Simulation summary

hexagonal WMoN$_{2}$ in P6$_{3}$/mmc; r²SCAN; mean atomic volume 10.1 A^3/atom
tetragonal Ca$_{2}$ScNbO$_{6}$ in P4/mmm; MACE-MPA-0 (machine-learned potential); mean atomic volume 13.3 A^3/atom
orthorhombic CSi$_{3}$ in Imm2; RPBE; mean atomic volume 15.4 A^3/atom
orthorhombic PbSn in F222, -0.5% (100) biaxial strain; GGA-PBEsol; mean atomic volume 28.9 A^3/atom
orthorhombic Ca$_{3}$SO$_{6}$ in Cmcm, at 2 GPa; LDA; mean atomic volume 14.7 A^3/atom
rhombohedral Y$_{2}$ScGaN$_{4}$ in R3m; r²SCAN; mean atomic volume 12.5 A^3/atom
rock-salt NbC in Fm-3m; rSCAN; mean atomic volume 11.2 A^3/atom [expt.: volume 11.16 Å³/atom (diffraction)]
orthorhombic W$_{2}$Nb$_{3}$ in Fmmm, +1% (001) biaxial strain; GGA-PBEsol; mean atomic volume 16.8 A^3/atom
rhombohedral In$_{2}$PAs in R3m, -1.5% (0001) biaxial strain; PET-OMat-S (machine-learned potential); mean atomic volume 27.4 A^3/atom
fcc Pt; GFN1-xTB (tight binding); mean atomic volume 17.3 A^3/atom [expt.: volume 15.08 Å³/atom (diffraction)]
CdCl2-type CoCl2 in R-3m, -1.5% biaxial strain in the (0001) plane; rev-vdW-DF2; mean atomic volume 19.5 A^3/atom [expt.: unstrained CoCl2 (R-3m): volume 21.09 Å³/atom (diffraction)]
trigonal Au$_{2}$CuInSn in P3m1; GGA-PBE; mean atomic volume 20.7 A^3/atom